First-principles data

SevenNet-l3i5 (machine-learned potential) predicts that Cr1 F6 Ta1 [I4/mmm] (remark: doubtful: it relaxed to a cell whose proportions differ from the given one's by over 8%) has an average volume per atom of 19.0 Å3/atom. PBEsol+SOC predicts that Bi1 Cu1 Fe1 [P4/nmm] (+0.8% [001] uniaxial strain) has a net magnetization of 0.81 μB per atom. PBEsol predicts that L12 TiAl3 [Pm-3m] (-1% uniaxial strain along [110]) (remark: without LO-TO splitting) has a top zone-centre optical mode of 360 cm⁻¹. SevenNet-l3i5 (machine-learned potential) gives AgCNSe [Pnnm] (+1.2% biaxial strain in the (010) plane) an average volume per atom of 24.5 Å3/atom. PBEsol predicts that ZrNb3CrN5 [Imm2] has an electronic DOS in a window of about ±0.2 eV centered on the Fermi energy of 0.430 states/eV per atom, a spin polarization around the Fermi energy of 6.64 % and a max. atomic spin moment ms of 2.015 μ_B. N12 predicts that Cu1 F6 Mo1 [P-3] has a max. atomic spin moment ms of 2.303 μ_B. SCAN+rVV10 predicts that Al1 Ca1 Ir1 Ti1 [P4/nmm] (-1.5% (110) biaxial strain, out-of-plane dimension fixed) (remark: doubtful: the average over energy may be far from the value at the Fermi level itself, and can even change the other way) has an electronic DOS in a window of about ±0.2 eV centered on the Fermi energy of 0.316 states/eV per atom. HSE06+D3 predicts that As5 Ga1 Se6 Te3 [P3m1] has a theoretical VBM–CBM gap of 0.53 eV. r2SCAN gives Ag1 Au2 Pd7 Sn2 [Cm] a lattice parameter a of 6.102 Å, a lattice parameter b of 9.118 Å, a unit-cell edge length c of 7.255 Å, a theoretical density of 12.49 g/cm³, a mean nearest-neighbour (NN) spacing of 2.775 Å and an interaxial angle β in the conventional cell of 102.1 degrees. When unstrained Cu3SbS4 (I-42m) is measured, the volume is 19.49 Å³/atom (diffraction). PET-OMAD-S (machine-learned potential) predicts that famatinite (Cu3SbS4) (+1% [001] uniaxial strain) has an average volume per atom of 19.0 Å3/atom. In the lab, Pd (Fm-3m) shows a bulk modulus of 195 GPa (fcc, 0 K). PBEsol predicts that palladium has a K0 of 205 GPa. SOGGA predicts that Al11 Cr4 [P-1] (under 12 GPa pressure) (remark: doubtful: the cells may differ in a second way, such as a distortion that only some of them made, so their differences needn't come from the stated change) has an average volume per atom of 13.1 Å3/atom.